According to PBEsol, Cu7Ni (space group Fm-3m) has an electronic density of states near the Fermi level (within about 0.2 eV) of 0.339 states/eV per atom, a shear modulus (VRH average) of 65.43 GPa, a VRH Young's modulus of 174.7 GPa, an elastic modulus C11 of 223.1 GPa, an elastic modulus C12 of 153.3 GPa and an elastic modulus C44 of 99.59 GPa.
According to AM05, Na2CsP (space group Pmmn) has a conduction-band effective mass of 0.13 mₑ.
At the rVV10 level, SOCl2 (thionyl chloride) (space group P2_1/m) shows a volume per atom of 23 Å³/atom.
According to rev-vdW-DF2, CaSrBa2 (space group F-43m) has a volume per atom of 52 Å³/atom.
According to PBEsol, antifluorite potassium telluride (remark: without LO-TO splitting) has a top zone-centre optical mode of 111 cm-1.
At the HSE06 level, Ga3Co2Ti3 (space group P-62m) shows a theoretical VBM–CBM gap of 0.0 eV.
According to r²SCAN, TeO3 (tellurium trioxide) (space group R-3c) (+1.2% (0001) biaxial strain) has a unit cell dimension a of 4.995 Å, a unit cell dimension c of 12.96 Å, a crystal density of 6.245 g cm⁻³, a mean nearest-neighbour distance of 1.916 Å, a minimum first-shell distance around Te of 1.916 Å and a longest Te bond length in the first coordination shell of 1.916 Å. Experiment gives unstrained TeO3 (R-3c) a = 4.9, c = 13.02 Å (powder X-ray diffraction) and a density of 5.1 g/cm³.
According to r²SCAN, Al3PAsSb (space group Cm) (shear strain of +2.25% between the [010] and [001] directions) has a lowest zone-centre optic mode frequency (negative when imaginary) of 55.11 cm-1.
At the r2SCAN+D3(BJ) level, ScAs3S6 (space group R3m) shows a conduction-band effective mass of 0.25 mₑ.
At the MACE-MPA-0 (machine-learned potential) level, Ag4Nb (space group I4/m) shows a lowest zone-centre optic mode frequency (negative when imaginary) of 102.8 cm-1.
According to LC-ωPBE, Bi2O3 (bismuth oxide) (space group R-3c) has a theoretical minimum vertical band gap of 8.651 eV. When Bi2O3 (β, tetragonal, P-421c) is measured, the band gap is 2.58 eV.
At the HISS level, W3HfB4 (space group Pmm2) shows a theoretical VBM–CBM gap of 0.0 eV.